First-principles data

full matrix elements in PBEsol, on HSE06's bands predicts that LiAl3SnSb2 in Imm2 (carriers: holes) has a μ$_{h}$ from full matrix elements of 630 cm² V⁻¹ s⁻¹.

r²SCAN predicts that beryllium molybdate in P3$_{1}$21, No. 152 has an enthalpy of formation of -2.37 eV atom⁻¹.

B3LYP predicts that O4 Sc2 Sn1 in Pnma, No. 62 has an enthalpy of formation of -2.99 eV atom⁻¹.

r²SCAN+rVV10 predicts that Na5 Rh1 Se8 Ti2 in C2/m, No. 12 has a ρ of 4.64 g/cm^3, an energy above the lowest-energy combination of other phases of 74 meV atom⁻¹ and a cohesive energy of 3.83 eV atom⁻¹.

r²SCAN+U gives manganese molybdate in I4$_{1}$/a, No. 88 a computed bandgap energy of 2.39 eV.

Boltzmann equation in r²SCAN+U predicts that Mg4 O5 V1 in R$\bar{3}$m, No. 166 (temperature: 300) (remark: without scattering by spins) has a r2SCAN+U direction-averaged lattice thermal conductivity κ$_{L}$ at 300 K of 26.3 W/(m K), a lowest directional κ$_{L}$ at 300 K (r2SCAN+U, phonon BTE) of 16.80 W/(m K) and a r2SCAN+U Boltzmann-transport phonon thermal conductivity anisotropy factor (highest/lowest direction) at T = 300 K of 1.84.

r²SCAN predicts that CoAlB4 in Cmmm (no spin) has an enthalpy of formation of 0.04 eV atom⁻¹.

r²SCAN gives C4 Si1 in Pn$\bar{3}$m, No. 224 a net magnetization of 0.00 μB/atom.

r²SCANh, of the electrons alone, at long wavelengths predicts that Ga1 In1 Mg1 N4 Sn1 in Pc, No. 7 has a birefringence of 0.041 and a RI of 2.373.

r²SCAN gives Cu3 Sb1 Te3 W1 in R3m, No. 160 an enthalpy of formation of -0.03 eV atom⁻¹.

r²SCAN+rVV10 predicts that ordered Ge$_{1.5}$Si$_{0.5}$Te$_{3}$ in P1, No. 1 has a V/N of 33.9 Å^3/atom.

r²SCAN predicts that Ge1 Sc6 Se5(10$\bar{1}$) in C2/m, No. 12 has a work function φ of 3.10 eV.

r²SCAN predicts that ThRu4Sb12 in Im-3 has a shear modulus G of 67 GPa and a Young modulus of 166 GPa.

r²SCAN+U+rVV10 gives Mg3 Ni1 O4 in I4/mmm, No. 139 a bulk modulus of 181 GPa.

r²SCAN predicts that Ge9 Rh2 V2(010) in Imm2, No. 44 has a work function φ of 4.57 eV.

r²SCAN+U gives Pt2TiO6 in P-31m a V/N of 10.6 Å^3/atom.

PBEsol predicts that NaCa2Ga2N2F in I4/mmm has a resistivity of a square wire of width 8 nm at 300 K of 21.7 micro-ohm cm.

HSE06 gives Al1 O6 Pb2 Ta1 in Fm$\bar{3}$m, No. 225 a V/N of 12.0 Å^3/atom.

Boltzmann equation in r²SCAN, with Sn's mass set to 178.5 gives Hf1 O4 Sn1 in Cmmm, No. 65 (temperature: 300, mass of: Sn, mass: 178.5) a relative coherence contribution to the lattice thermal conductivity at 300 K (BTE, r2SCAN, one element's mass changed) of 0.99 %, a Γ$_{4ph}$/Γ$_{total}$ of heat-carrying phonons at 300 K (r2SCAN, BTE, mass of one element changed) of 3.5 %, a Λ$_{50}$ at 300 K (phonon BTE, r2SCAN, mass of one element changed) of 72.7 nm, an a-axis lattice thermal conductivity κ$_{lat}$ at 300 K with mass substitution on one element (r2SCAN, phonon BTE) of 27.73 W/(m K), a b-axis lattice thermal conductivity at 300 K (BTE, r2SCAN) with the atomic mass of one element changed of 27.55 W/(m K) and a c-axis lattice thermal conductivity at 300 K from the Boltzmann transport equation in r2SCAN with the atomic mass of one element altered of 46.61 W/(m K).

HSE06 gives Si2ON2 in Aea2 a computed bandgap energy of 6.57 eV.

Boltzmann equation in r²SCAN gives hafnium silicate in I4$_{1}$/amd, No. 141 (temperature: 300, grain: 20) a directionally averaged lattice thermal conductivity κ$_{L}$ at 300 K from the r2SCAN phonon BTE of 20.26 W/(m K), a lattice thermal conductivity along the least conductive direction at 300 K (BTE, r2SCAN) of 19.31 W/(m K), a ratio of κ$_{L}$ in the most conductive direction to that in the least conductive at 300 K (Boltzmann transport, r²SCAN) of 1.15, an average relative linewidth ⟨Γ/ω⟩ at 300 K from the r2SCAN phonon Boltzmann equation of 1.00 %, a relative coherence contribution to the lattice thermal conductivity at 300 K (BTE, r2SCAN) of 1.60 % and a r2SCAN orientationally averaged lattice thermal conductivity κ$_{lat}$ for 20 nm grains at 300 K of 6 W/(m K). Measurements on it find a thermal conductivity of 13.3 W/(m K) (polycrystal, 97.6% dense, 303 K, laser flash and hot disk).

Boltzmann equation in PET-MAD, on a structure that the potential relaxed and DFT didn't predicts that As1 Cu1 Li2 in F$\bar{4}$3m, No. 216 (temperature: 300) has a mean LTC at 300 K (phonon Boltzmann equation, machine-learned force field) of 2.80 W/(m K), a maximum directional lattice thermal conductivity κ$_{lat}$ at T = 300 K (BTE with MLIP force constants) of 2.80 W/(m K), a phonon thermal conductivity κ$_{ph}$ in the direction where it is lowest, from the Boltzmann equation with an ML potential at 300 K of 2.80 W/(m K), a lattice thermal conductivity anisotropy ratio κ$_{max}$/κ$_{min}$ at 300 K (BTE, machine-learned potential) of 1.00, an average lattice thermal conductivity without isotope scattering at 300 K from the Boltzmann transport equation with a machine-learned interatomic potential of 2.84 W/(m K) and a mean relative phonon linewidth at 300 K (BTE, machine-learning potential) of 3.19 %.

Boltzmann equation in r²SCAN, with Au's mass set to 63.5 gives Au1 Lu1 O2 in R$\bar{3}$m, No. 166 (temperature: 300, mass of: Au, mass: 63.5) a relative coherence contribution to the lattice thermal conductivity at 300 K (BTE, r2SCAN, one element's mass changed) of 1.19 %, a Γ$_{4ph}$/Γ$_{total}$ of heat-carrying phonons at 300 K (r2SCAN, BTE, mass of one element changed) of 24.5 %, a Λ$_{50}$ at 300 K (phonon BTE, r2SCAN, mass of one element changed) of 140.9 nm, an a-axis lattice thermal conductivity κ$_{lat}$ at 300 K with mass substitution on one element (r2SCAN, phonon BTE) of 10.43 W/(m K), a b-axis lattice thermal conductivity at 300 K (BTE, r2SCAN) with the atomic mass of one element changed of 10.43 W/(m K) and a c-axis lattice thermal conductivity at 300 K from the Boltzmann transport equation in r2SCAN with the atomic mass of one element altered of 10.94 W/(m K).

PBEsol gives V1 W1(061) in Cmmm, No. 65 an E$_{surf}$ of 3.61 J/m².

an independent-particle absorption spectrum (r²SCAN, shifted to HSE06's gap) gives Cd1 O4 Sc2 in Pnma, No. 62 an absorption onset (α = 1 μm⁻¹) of 4.48 eV, an IPA birefringence Δn(0) in the static limit of 0.053, a polarization anisotropy of the absorption onset of 0.12 eV, a static refractive index in the independent-particle approximation of 2.09, an ε$_{∞}$ (IPA) of 4.36 and an α(589 nm) of 0.00 per μm.

r²SCAN predicts that barium aluminum tantalate(110) in Fm$\bar{3}$m, No. 225 (remark: may be polar) has an E$_{surf}$ of 3.40 J/m².

strained cells' stresses (r²SCAN) predicts that rhombohedral germanium telluride (temperature: 900, bands: hse06, carriers: electrons, doping: 19) has a longitudinal elastic constant supplied to AMSET of 63 GPa.

HSE06 gives O6 Sc2 W1 in P4$_{2}$/mnm, No. 136 a computed direct gap E$_{g}$^dir of 3.99 eV, a computed band gap in the presence of spin-orbit coupling of 3.91 eV, a ρ of 5.85 g/cm^3 and an energy above the lowest-energy combination of other phases of 26 meV atom⁻¹.

r²SCAN gives Au2 K2 Na1 in P4$_{2}$/mnm, No. 136 a net magnetization of 0.00 μB/atom.

DD-r²SCANH with spin-orbit coupling gives F6 Ge1 Pb1 in R$\bar{3}$, No. 148 a computed bandgap energy of 8.79 eV.

r²SCAN gives weberite-type La$_{3}$TaO$_{7}$ a computed bandgap energy of 3.98 eV. In experiments on La3TaO7 (Cmcm), the band gap is 4.6 eV (orthorhombic weberite).

r²SCAN+rVV10 gives sodium tin trichloride in R3c, No. 161 (remark: without LO-TO splitting) a highest-frequency Γ mode without LO–TO splitting of 253 cm-1.